[DFT-PBEsol] In₃GaAl₂N₆ [Cm], -3% uniaxial deformation along [100]: mean atomic volume = 12.8 Å^3/atom
[DFT-PBE] HfSiC₂ [P6₃mc]: mean atomic volume = 13.4 Å^3/atom
[DFT (r2SCAN)] MgGa2N2F2 [F-43m] (remark: doubtful): hole effective mass (harmonic mean over directions) = 0.674 m_e
[GW (G0W0@LDA)] rocksalt NaBr: calculated energy gap = 6.54 eV; vs lab value: band gap = 7.5 eV (NaCl structure, approximate value)
[DFT-PBEsol] Na2CoGeO4 [Pmn21], spins alternating (001) planes: ρ = 3.758 g/cm3, average nearest-neighbor distance = 1.921 angstrom
[SCAN] TaW3Si8 [Immm] (remark: doubtful: it includes the strain energy of another functional's geometry): formation energy from the elements = -0.27 eV/atom
[vdW-DF-cx] Al₂Te₃ [Cc]: calculated minimum direct band gap = 1.420 eV; vs lab value: Al2Te3 (wurtzite, P63mc): optical gap = 2.2 eV (300 K)
[DFT-PBEsol] PbGe₉ [Imm2]: density of states within about 0.2 eV of the Fermi energy = 0.063 states/eV per atom
[DFT-PBEsol] ordered YTa₀.₅Nb₀.₅O₄ [P4̄m2], -0.5% equibiaxial strain in (100): total energy per atom referenced to zero strain = 0.888 meV/atom, mean in-plane stress σ_∥ (positive = tensile) = -1.639 GPa
[GW (G0W0@PBEsol)] zincblende AlAs [F4̄3m], -0.8% equibiaxial strain in (110): calculated minimum direct band gap = 2.972 eV; vs lab value: unstrained AlAs (zincblende, F-43m): smallest direct gap = 3.14 eV (300 K, transmission)
[rigid-ion Morse (force field)] Ca₂SnO₄ [Pbam] (remark: without LO-TO splitting): highest phonon wavenumber at q = 0 (without LO–TO splitting) = 724 cm⁻¹
[hybrid DFT (HSE06)] Al2PSb [R3m]: calculated energy gap = 1.13 eV
[SCAN] ordered W₀.₅Mo₀.₅SSe [P3m1]: calculated minimum direct band gap = 1.450 eV; vs lab value: W0.5Mo0.5SSe (alloy, P63/mmc): optical gap = 1.74 eV (nanostructure, UV-Vis absorbance)
[DFT-PBE] ordered AlP₀.₅As₀.₅ [P3m1]: lattice parameter along the a axis = 3.964 angstrom, c lattice constant = 13.02 angstrom, ρ = 2.995 g/cm3, average nearest-neighbor distance = 2.417 angstrom, shortest P–neighbor distance in the first coordination shell = 2.393 angstrom, d_max from P to its first coordination shell = 2.413 angstrom
[GFN1-xTB (tight binding)] ZrSi₅C₆ [P3m1] (remark: doubtful: the cell is unstable against strain in DFT): elastic constant C11 = 347.5 GPa, elastic constant C12 = 111.1 GPa, elastic constant C13 = 81.35 GPa, elastic constant C33 = 345.5 GPa, elastic constant C44 = -58.54 GPa
[rVV10] CdCl2-type CoCl₂, -0.8% uniaxial deformation along [112̄0]: mean atomic volume = 20.7 Å^3/atom; vs lab value: unstrained CoCl2 (R-3m): volume = 21.09 Å³/atom (diffraction)